Simulation summary

hybrid DFT (HSE06) gives BiSbSeTe2 (space group C2/m) (-3% biaxial strain in the (100) plane) a calculated smallest valence-to-conduction band gap at the same k-point of 0.405 eV. DFT (r2SCAN) predicts that ZrSi (space group F-43m, cubic) (P = 12 GPa) has a volume of 24.4 A^3/atom. In experiments on ZrSi (Cmcm) at ambient pressure, the volume is 17.49 Å³/atom (diffraction).